Simulation summary

Al2TeSe (space group R3m)
functional: LDA
average volume per atom: 26.7 A^3/atom

VPd3 (space group Pm-3m)
functional: HISS
remark: not the ground state; doubtful
average volume per atom: 15.4 A^3/atom
observed: VPd3 (I4/mmm): volume 14.34 Å³/atom (diffraction)

hexagonal gallium(III) phosphide
functional: r2SCAN+D3(BJ)-ATM
remark: without LO-TO splitting
ω_max(Γ): 380 cm⁻¹
observed: GaP (zinc blende, F-43m): highest zone-centre phonon 367.3 cm⁻¹ (300 K, Raman scattering)

La6Sb3Se2S (space group C2/m), -1.5% uniaxial strain along [010]
functional: r²SCAN
average volume per atom: 31.2 A^3/atom

Ti2AgPdGa2 (space group P-6m2), at 12 GPa
functional: OFR2
DOS within ~0.2 eV of E_F: 0.666 states/eV per atom

GeSi3C3Sn (space group Cm)
functional: GGA-PBEsol
compression modulus: 150 GPa

Zr2InN (space group P63/mmc), +1% biaxial strain in the (11-20) plane
functional: r²SCAN
out-of-plane strain normal to (11-20): -0.631 %

Ti3MoRu2 (space group P4/mmm)
functional: GGA-PBEsol
formation enthalpy: -0.53 eV atom⁻¹

Ca2LaBiO6 (space group R-3)
functional: GGA-PBEsol
remark: doubtful
CBM effective mass: 0.65 m0

TiTaNbMo3 (space group Cmm2)
functional: PET-MAD-S 1.6 (machine-learned potential)
remark: without LO-TO splitting
ω_max(Γ): 219 cm⁻¹

ZrGe2O6 (space group P-31m), +2.25% shear strain between [11-20] and [0001]
functional: HSE06
calculated electronic band gap: 5.27 eV

Sr2AlO3H (space group I4mm)
functional: LDA
remark: doubtful: it includes the strain energy of another functional's geometry
formation enthalpy: -2.80 eV atom⁻¹